DFT results

Formula & Symmetry & Functional & Atomic volume [Å3/atom] & measured \\
\hline
monoclinic Cl6 Hg3 Se2 Zr1 & P2$_{1}$/c & r2SCAN+rVV10 & 27 & volume 27.17 Å³/atom (diffraction) \\
ErRu2Si2 & I4/mmm & r²SCAN & 16 & volume 15.91 Å³/atom (diffraction) \\
C12H15ClN4O7 & P-1 & r2SCAN+rVV10 & 9 & - \\
orthorhombic Ag2 Cu1 Ga1 Zn1 & Imm2 & r²SCAN & 16 & - \\
Ti3Zn4Ga2 & C2/m & r²SCAN & 15 & - \\
cubic Br8 Cd1 Rb6 & Fm$\bar{3}$m & r2SCAN+rVV10 & 41 & - \\
Ca10(CO3)(PO4)6 & P1 & r²SCAN & 12 & - \\
C8H24La2O20P4 & P-1 & r2SCAN+rVV10 & 10 & - \\
NiO2 & P63/mmc & r2SCAN+U+rVV10 & 11 & - \\
Cs2K3H5 & C2/m & r2SCAN+rVV10 & 26 & - \\
monoclinic Ba6 S2 Se1 Te3 & C2/m & r2SCAN+rVV10 & 38 & - \\
triclinic C$_{26}$H$_{34}$Cl$_{4}$NOPPd & P1 & r2SCAN+rVV10 & 10 & - \\
monoclinic Ca1 Fe2 O8 P2 & C2/c & r2SCAN+U & 12 & - \\
orthorhombic Al1 Ba3 F9 & Pnma & r²SCAN & 16 & volume 16.03 Å³/atom (diffraction) \\
monoclinic Ba1 Ga1 N1 & Cm & r²SCAN & 24 & - \\
monoclinic Am1 Mo1 N3 & C2/c & r²SCAN & 15 & - \\